Simulation summary

CuLiO₂ in Fd-3m, no. 227 by r2SCAN+rVV10 => maximum atomic magnetic moment μ_max 1.02 μ_B, magnetization 0.69 T, energy gain of the FM state over the most stable alternative spin configuration 18.8 meV per magnetic atom
SnFeGe in P4/mbm, no. 127 by r2SCAN => maximum atomic magnetic moment μ_max 2.32 μ_B, magnetization 0.00 T, absolute DOS spin polarization at EF 0.0 %, energy gain of the FM state over the most stable alternative spin configuration -62.4 meV per magnetic atom
groutite (MnO₂H) by r2SCAN+rVV10 => maximum atomic magnetic moment μ_max 3.20 μ_B, magnetization 0.00 T, energy gain of the FM state over the most stable alternative spin configuration -65 meV per magnetic atom
VCrBeO₄ in Pnma, no. 62 by r2SCAN => maximum atomic magnetic moment μ_max 2.40 μ_B, magnetization 0.00 T, energy gain of the FM state over the most stable alternative spin configuration -26 meV per magnetic atom
C15 Fe₂Hf in Fd-3m, no. 227 by r2SCAN => maximum atomic magnetic moment μ_max 2.46 μ_B, magnetization 0.99 T, absolute DOS spin polarization at EF 5 %, energy gain of the FM state over the most stable alternative spin configuration 116 meV per magnetic atom [experiment: saturation moment per atom = 1.12 μB (4.2 K, saturation magnetization)]
LaGdFe2O6 in Pmc21 by r2SCAN+U (remark: the magnetic order is undecided) => maximum atomic magnetic moment μ_max 6.87 μ_B, magnetization 0.00 T, energy gain of the FM state over the most stable alternative spin configuration -151.7 meV per magnetic atom
ReWF₈ in P4/mmm, no. 123 by HSE06 => maximum atomic magnetic moment μ_max 1.37 μ_B, magnetization 0.00 T
MnNbAs in Pnma, no. 62 by r2SCAN => maximum atomic magnetic moment μ_max 2.94 μ_B, magnetization 0.00 T, absolute DOS spin polarization at EF 0.0 %, energy gain of the FM state over the most stable alternative spin configuration -50 meV per magnetic atom
hulsite (Fe₃O₅B) by r2SCAN+U (remark: the magnetic order is undecided) => maximum atomic magnetic moment μ_max 4.01 μ_B, magnetization 0.00 T, energy gain of the FM state over the most stable alternative spin configuration -50 meV per magnetic atom [experiment: Fe3O5B (low-temperature charge-ordered ludwigite, doubled c, Pnma): ordered moment = 4 μB (for Fe, 10 K, neutron powder diffraction)]
Nb₃Ru₃Te₈ in R3, no. 146 by r2SCAN+rVV10 (remark: the magnetic order is undecided) => maximum atomic magnetic moment μ_max 0.29 μ_B, magnetization 0.00 T, absolute DOS spin polarization at EF 0.0 %
FeLiSe₂ in I-42d, no. 122 by r2SCAN+rVV10 => maximum atomic magnetic moment μ_max 3.48 μ_B, magnetization 0.00 T, energy gain of the FM state over the most stable alternative spin configuration -456 meV per magnetic atom
FeCsO₂ in Pna2₁, no. 33 by r2SCAN+U+rVV10 => maximum atomic magnetic moment μ_max 3.65 μ_B, magnetization 0.00 T, energy gain of the FM state over the most stable alternative spin configuration -356 meV per magnetic atom [experiment: FeCsO2 (Pbca): ordered moment = 3.9 μB (for Fe, neutron powder diffraction)]
ZnCo₄Fe₁₁Hf₈ in C2/m, no. 12 by r2SCAN => maximum atomic magnetic moment μ_max 2.54 μ_B, energy gain of the FM state over the most stable alternative spin configuration 93 meV per magnetic atom
Co₂TeSe in P-6m2, no. 187 by r2SCAN+rVV10 => maximum atomic magnetic moment μ_max 1.54 μ_B, magnetization 0.48 T, absolute DOS spin polarization at EF 10 %, energy gain of the FM state over the most stable alternative spin configuration 12 meV per magnetic atom
Al₅Mg₃Ce in Imma, no. 74 by PBE => maximum atomic magnetic moment μ_max 0.47 μ_B, magnetization 0.00 T, absolute DOS spin polarization at EF 0.0 %, energy gain of the FM state over the most stable alternative spin configuration -1 meV per magnetic atom
V₃TeI₇ in Cm, no. 8 by r2SCAN+U+rVV10 => maximum atomic magnetic moment μ_max 2.08 μ_B, magnetization 0.19 T, energy gain of the FM state over the most stable alternative spin configuration 3 meV per magnetic atom
Li2MnF6 in I-42d by r2SCAN (remark: the magnetic order is undecided) => maximum atomic magnetic moment μ_max 2.43 μ_B, magnetization 0.22 T, energy gain of the FM state over the most stable alternative spin configuration 0.0 meV per magnetic atom
Cu₂GdNaF₈ in I422, no. 97 by r2SCAN (remark: the magnetic order is undecided) => maximum atomic magnetic moment μ_max 6.87 μ_B, magnetization 0.39 T, energy gain of the FM state over the most stable alternative spin configuration -2 meV per magnetic atom
MoF₃ in Pnma, no. 62 by HSE06 => maximum atomic magnetic moment μ_max 1.44 μ_B, magnetization 0.00 T [experiment: MoF3 (distorted ReO3 type, R-3c): ordered moment = 3 μB (for Mo)]
ZnCuAgF₆ in R-3, no. 148 by r2SCAN => maximum atomic magnetic moment μ_max 1.16 μ_B, magnetization 0.00 T, energy gain of the FM state over the most stable alternative spin configuration -18 meV per magnetic atom
Ta₃UC₂N₂ in P-3m1, no. 164 by r2SCAN => maximum atomic magnetic moment μ_max 1.81 μ_B, magnetization 0.00 T, absolute DOS spin polarization at EF 0.0 %, energy gain of the FM state over the most stable alternative spin configuration -21 meV per magnetic atom
NiLiO₂ in C2/c, no. 15 by r2SCAN+U => maximum atomic magnetic moment μ_max 1.01 μ_B, magnetization 0.00 T
IrMn₃ in P6₃/mmc, no. 194 by r2SCAN => maximum atomic magnetic moment μ_max 3.75 μ_B, magnetization 0.83 T, absolute DOS spin polarization at EF 33 %, energy gain of the FM state over the most stable alternative spin configuration -333 meV per magnetic atom [experiment: IrMn3 (phase not stated): ordered moment = 2.6 μB (for Mn)]
Ti₃Li₂O₆ in Cmc2₁, no. 36 by r2SCAN+U (remark: the magnetic order is undecided) => maximum atomic magnetic moment μ_max 0.64 μ_B, magnetization 0.20 T, energy gain of the FM state over the most stable alternative spin configuration 0.0 meV per magnetic atom